Simulation summary

C7H12INO (space group P-1); r2SCAN+rVV10; electrons per atom (filled shells, N 2p): 3.7; band centre from the valence band top (filled shells, N 2p): -4.61 eV; electrons per atom (filled shells, I 5p): 5.1; band centre from the valence band top (filled shells, I 5p): -0.85 eV
Cs₃I₂Cl (space group P3̄m1, no. 164); r2SCAN+rVV10 shifted to the HSE06 gap; refractive index at 589 nm (across c): 1.70; refractive index at 589 nm (along c): 1.71
LiMnP (space group P4/nmm); DFT (r2SCAN); distance to the next valence band of its spin: 0.00 eV
LaRhAl₄ (space group Pmma, no. 51); DFT (r2SCAN); permittivity at 633 nm (ε1): 3.7; permittivity at 633 nm (ε2): 30
ThAu₂P₂ (space group P3̄m1, no. 164); DFT (r2SCAN); energy above hull: 56 meV/atom; cohesive energy: 4.66 eV/atom; density: 10.96 g/cm³; formation energy with spin-orbit coupling: -0.747 eV/atom
TiTa₅W₆ (space group Immm, no. 71); DFT (r2SCAN); plasma frequency: 6.79 eV; rms Fermi velocity: 5.74 ×10⁵ m/s; resistivity times mean free path: 6.76 ×10⁻¹⁶ Ω m²; lowest plasma frequency: 6.37 eV; highest plasma frequency: 7.54 eV; resistivity times mean free path along best axis: 5.55 ×10⁻¹⁶ Ω m²
La₄RhTe₂Se (space group P2/m, no. 10); r2SCAN+rVV10; resistivity times mean free path along worst axis: 52.1 ×10⁻¹⁶ Ω m²
YRuSn (space group Pnma); DFT (r2SCAN); states at the Fermi level: 0.61 per eV per atom
Mg2SbSe (space group R-3m), 121Sb Mössbauer spectrum; DFT (r2SCAN); isomer shift against InSb (Sb): -0.50 mm/s; quadrupole coupling (Sb): 11.29 mm/s; field gradient Vzz (Sb): -25.8 ×10²¹ V/m²; field gradient's asymmetry (Sb): 0.00
TaWIr₆ (space group P4/mmm, no. 123); DFT (r2SCAN); plasma frequency: 5.54 eV; rms Fermi velocity: 6.82 ×10⁵ m/s; resistivity times mean free path: 11.6 ×10⁻¹⁶ Ω m²; lowest plasma frequency: 5.47 eV; highest plasma frequency: 5.57 eV; resistivity times mean free path along best axis: 11.5 ×10⁻¹⁶ Ω m²
Y₂ScTe₄ (space group C2/m, no. 12); r2SCAN+rVV10; nearest neighbours (Sc–Te): 2.92 Å; nearest neighbours (Y–Te): 3.03 Å
Ra3Ir2H12 (space group P-3m1); r2SCAN shifted to the HSE06 gap + SOC; onset of direct absorption at 1 per μm: 4.27 eV; computed onset above band gap: 0.21 eV; onset of direct absorption at 10 per μm: 5.05 eV; direct absorption at 589 nm: 0.00 per μm; efficiency of an ideal solar cell 0.5 μm thick by direct absorption: 0.0 %
Sc₂IrSn (space group P4/mmm, no. 123); DFT (r2SCAN); absorption of a small sphere in water (400 to 700 nm): 12 μm²/μm³; absorption of a small sphere in water (700 to 1350 nm): 4.8 μm²/μm³
TiAg₂ (space group P6/mmm, no. 191); DFT (r2SCAN); plasma frequency: 4.78 eV; rms Fermi velocity: 4.47 ×10⁵ m/s; resistivity times mean free path: 9.91 ×10⁻¹⁶ Ω m²; lowest plasma frequency: 4.23 eV; highest plasma frequency: 5.72 eV; resistivity times mean free path along best axis: 7.16 ×10⁻¹⁶ Ω m²
ZrNi₅Al₂ (space group I4/mmm, no. 139); DFT (r2SCAN); absorption of a small sphere in water (400 to 700 nm): 12 μm²/μm³; absorption of a small sphere in water (700 to 1350 nm): 4.4 μm²/μm³
Ca₂Ag₃InSn₄ (space group P4̄m2, no. 115); DFT (r2SCAN); computed band gap with spin-orbit coupling: 0.00 eV
spinel cadmium indium selenide (space group Fd3̄m, no. 227); r2SCAN+rVV10; energy above hull: 0.0 meV/atom; cohesive energy: 3.20 eV/atom; density: 5.92 g/cm³; vs expt.: CdIn2Se4 (tetragonal pseudocubic, P-42m): density = 5.54 g/cm³
Tb₃Rh₄Ge₁₃ (space group Pm3̄n, no. 223); DFT (r2SCAN); electrons per atom (filled shells, Tb 5d): 2.2; band centre from the Fermi level (filled shells, Tb 5d): -3.55 eV; electrons per atom (filled shells, Rh 4d): 8.3; band centre from the Fermi level (filled shells, Rh 4d): -3.50 eV; electrons per atom (filled shells, Ge 4s): 1.5; band centre from the Fermi level (filled shells, Ge 4s): -8.55 eV
TlBSe₄ (space group C2/c, no. 15); hybrid DFT (HSE06); computed least direct gap: 2.20 eV; computed band gap with spin-orbit coupling: 1.83 eV; computed least direct gap with spin-orbit coupling: 2.13 eV
La₆MgGa (space group I4/mmm, no. 139); DFT (r2SCAN); electrons per atom (filled shells, La 5d): 2.3; band centre from the Fermi level (filled shells, La 5d): -1.05 eV; electrons per atom (filled shells, La 4f): 0.1; band centre from the Fermi level (filled shells, La 4f): -0.70 eV; electrons per atom (filled shells, Ga 4s): 1.3; band centre from the Fermi level (filled shells, Ga 4s): -5.87 eV
V₂O(PO₄)₂ (space group Pnma, no. 62); r2SCAN+U; volume: 12.6 Å³/atom; vs expt.: V2O(PO4)2 (Pca21): volume = 11.76 Å³/atom (120 K, diffraction)
Zn₂Sn (space group Cmcm, no. 63); DFT (r2SCAN); bulk modulus: 68 GPa
ordered Hf₀.₅Zr₀.₅Fe (space group P4/mmm, no. 123); DFT (r2SCAN); formation energy: -0.08 eV/atom
Sr2AgZn4Si3 (space group P-4m2); DFT (r2SCAN); reflectance (450 nm): 53 %; reflectance (550 nm): 49 %; reflectance (633 nm): 45 %; reflectance (650 nm): 45 %